Simulation summary

formula & symmetry & system & method & result & observed \\
\hline
Hg2MnPt3Se6 & P-3m1 & - & r2SCAN & largest atomic moment 3.90 μB; magnetisation 0.17 T; size of the spin polarisation at Fermi level 29 %; lead of parallel spins over the best other order 6 meV per magnetic atom & - \\
Li5O(O2)F & P3m1 & - & r²SCANh & volume 8.7 Å³/atom & - \\
NaVTeO6 & P3 & - & PBEsol & formation energy -1.69 eV/atom & - \\
hexagonal SrBeSiO$_{4}$ & P6$_{3}$ & temperature: 1200 & PET-MAD corrected by r²SCAN, by heating in classical dynamics & temperature of its mean structure's first change of symmetry in dynamics under a potential corrected by DFT 488 K & - \\
Zn2FeTaO6 & R3 & - & r²SCAN+U & density 7.21 g/cm³; energy above competing phases 36 meV/atom & - \\
tetragonal beryllium orthosilicate (Be$_{2}$SiO$_{4}$) & I-42d & - & HSE06 & volume 8.1 Å³/atom & Be2SiO4 (R-3): volume = 8.82 Å³/atom (diffraction) \\
TlAgHgTeSe & Pnma & - & r²SCAN+rVV10 & magnetic moment 0.00 μB/atom & - \\
AgAuCl4 & I4/m & - & rev-vdW-DF2 & magnetic moment 0.00 μB/atom & - \\
orthorhombic Na$_{2}$CaS$_{2}$ & Pbcn & - & HSE06 & theoretical band gap 3.77 eV & - \\
Eu(OH)2I & P21/m & - & r2SCAN & volume 15.3 Å³/atom & - \\
orthorhombic BaMn$_{3}$O$_{4}$ & Ama2 & - & r²SCAN+U & largest atomic moment 4.01 μB; magnetisation 0.00 T; lead of parallel spins over the best other order -162 meV per magnetic atom & - \\
Rb2ThCl6 & Fm-3m & - & r²SCAN+rVV10 & magnetic moment 0.00 μB/atom & - \\